CsSmO2 (P63/mmc): calculated and measured properties

Volume
- calculated, DFT-PBE: 19.93 Å³/atom
- calculated, DFT (r2SCAN): 19.53 Å³/atom
- lab: 19.49 Å³/atom (diffraction)